As measured, Sr2NiTeO6 (C2/m) has a volume of 12.33 Å³/atom (diffraction). Calculations on Sr2NiTeO6 (space group P-1) with r²SCAN yield a cell volume per atom of 12.4 A^3/atom.